Computed values

* Pt₁₀NiPd [Cm]: HSE net magnetization 0.49 μB per atom
* USSe [Pnma], [100] axis strained uniaxially by +1.5%: GGA-PBEsol net magnetization 0.66 μB per atom; vs observed: USSe (Pnma): net moment = 0.363 μB/atom (at 2 K, by SQUID magnetometry, on a single crystal)